First-principles data

ideal beta-cristobalite GeO2 (space group Fd-3m) | PBEsol | calculated band gap E_g 2.86 eV; vs experimental value: GeO2 (rutile, P42/mnm): band gap = 4.68 eV (10 K, optical absorption)
Ta2W2GeSi7 (space group Imm2), 1/1 SL | PBEsol | calculated band gap E_g 0.00 eV
CaMgAsI (space group Pmm2) | GLLB-SC | calculated band gap E_g 2.85 eV
ordered CdS0.5Se0.5 (space group P63mc) | PBEsol | calculated band gap E_g 0.64 eV
BaPbHfSnO6 (space group P4/mmm), 2 + 2 superlattice | PBEsol | calculated band gap E_g 2.09 eV
GaS, sheet | PBE+D3 | calculated band gap E_g 2.59 eV
CdInAlS4, 2D form, bilayer, 180° twist, S on top of S | HSE06@PBE | calculated band gap E_g 1.88 eV
ordered Hf0.5Ti0.5Ge (space group Amm2) | PBEsol | calculated band gap E_g 0.00 eV